Calculated properties

PBEsol gives hexagonal Ge3C (P-6m2, #187) (remark: without LO-TO splitting) a highest-frequency Γ mode without LO–TO splitting of 809 cm^-1.
LDA (VWN) predicts that the Zn_Al defect in B2 AlCo (6.25% Zn) has an average DOS within approximately ±0.4 eV of the Fermi level of 0.449 states/eV per atom.
PBE+D3(BJ) predicts that cubic Te (Pm-3m, #221) has a bulk modulus K of 58 GPa. In the lab, Te (trigonal chain structure, P3121) shows a bulk modulus of 19.4 GPa (high-pressure x-ray diffraction).
PBE predicts that In2PSb (R3m) has an average DOS within approximately ±0.4 eV of the Fermi level of 0.054 states/eV per atom.
PBE+D3(BJ) gives P substituting for Se in Hf3S4Se2 (P-3m1) (1 in 8) a ΔE_sub of 2.10 eV.
PBE predicts that the (11-20) surface of VTaC2 (R-3m) (9.2 Å film) has an avg. NN distance r_NN of 2.091 Å, a film thickness t from the outermost nuclear positions of 7.781 Å and a shortest interatomic distance d_min of 1.964 Å.
PBE gives the (11-20) surface of rhombohedral Al2CS (R3m, #160) (8.7 Å film) an ionization energy of 4.59 eV.
LDA predicts that trigonal GaInSeTe (P3m1, #156) has an atomic volume of 28.2 Å³/atom.
PBE+D3(BJ) predicts that monoclinic InBiSe3 (P2_1/m, #11) has a ΔE_f of -0.44 eV per atom.
PBEsol gives the Bi_Hf defect in tetragonal ordered Hf0.5Zr0.5O2 (P-4m2, #115) (12.5% Bi) a unit-cell edge length a of 3.593 Å, a c-axis length of 5.205 Å, an average of the 4 shortest interatomic distances from the doping site of 2.190 Å and a change in average atomic volume of 1.598 %.
LDA gives the (110) surface of tetragonal MoGeSi (I4mm, #107) (9.3 Å film) an average DOS within approximately ±0.2 eV of the Fermi level of 0.596 states/eV per atom.
PBEsol predicts that CdZnSSe (Pmc21) has an atomic volume of 23.4 Å³/atom.
r2SCAN+D3(BJ) gives a free-standing 2D crystal of trigonal Sn3ZrSe8 (P-3m1, #164) (2 layers) an ionization energy of 6.37 eV.
r2SCAN+rVV10 gives a neutral N vacancy in Ti2CN (R-3m) (32-atom cell, from the pure elements) (remark: doubtful: it includes the strain energy of another functional's geometry) an E_f of 3.35 eV.
PBE gives the (0001) surface of corundum-type Ti2O3 (9.3 Å film) a surface energy σ of 1.54 J m⁻².
PBE predicts that C substituting for N (next to 2 Al) in YScAl4N6 (Cm) (16.7% C) has a unit-cell edge length a of 5.671 Å, a unit-cell parameter b of 10.35 Å, a c-axis length of 5.105 Å, an average of the 2 shortest interatomic distances from the doping site of 2.002 Å and a change in average atomic volume of 2.271 %.